formula, symmetry, functional, result, experiment
CaLa2In3, P4/mmm, r²SCAN, formation energy per atom -0.62 eV per atom, -
iron oxide Fe4O5, "Cmcm, No. 63", "r2SCAN+U, with HSE06's ε∞", highest Γ-point phonon frequency including LO–TO splitting 627 cm^-1; highest principal index of refraction 2.76, -
intermetallic VMo3(221), "Fm-3m, No. 225", r²SCAN, work function 4.08 eV, -
yttrium gold antimonide Y3Au3Sb4, "I-43d, No. 220", HSE, cell volume per atom 24.1 Å³ per atom, volume = 23.66 Å³/atom (diffraction)